Simulation summary

r²SCANh gives tetraindium triselenide (In4Se3) (Pnnm, No. 58) a calculated direct gap E_g^dir of 0.99 eV. Experiment gives In4Se3 (Pnnm) a band gap of 0.65 eV.
B3LYP gives NaCl-type calcium selenide (lattice parameters and atomic positions from r2SCAN+rVV10) a calculated direct gap E_g^dir of 4.46 eV. When it is measured, the smallest direct gap is 4.9 eV.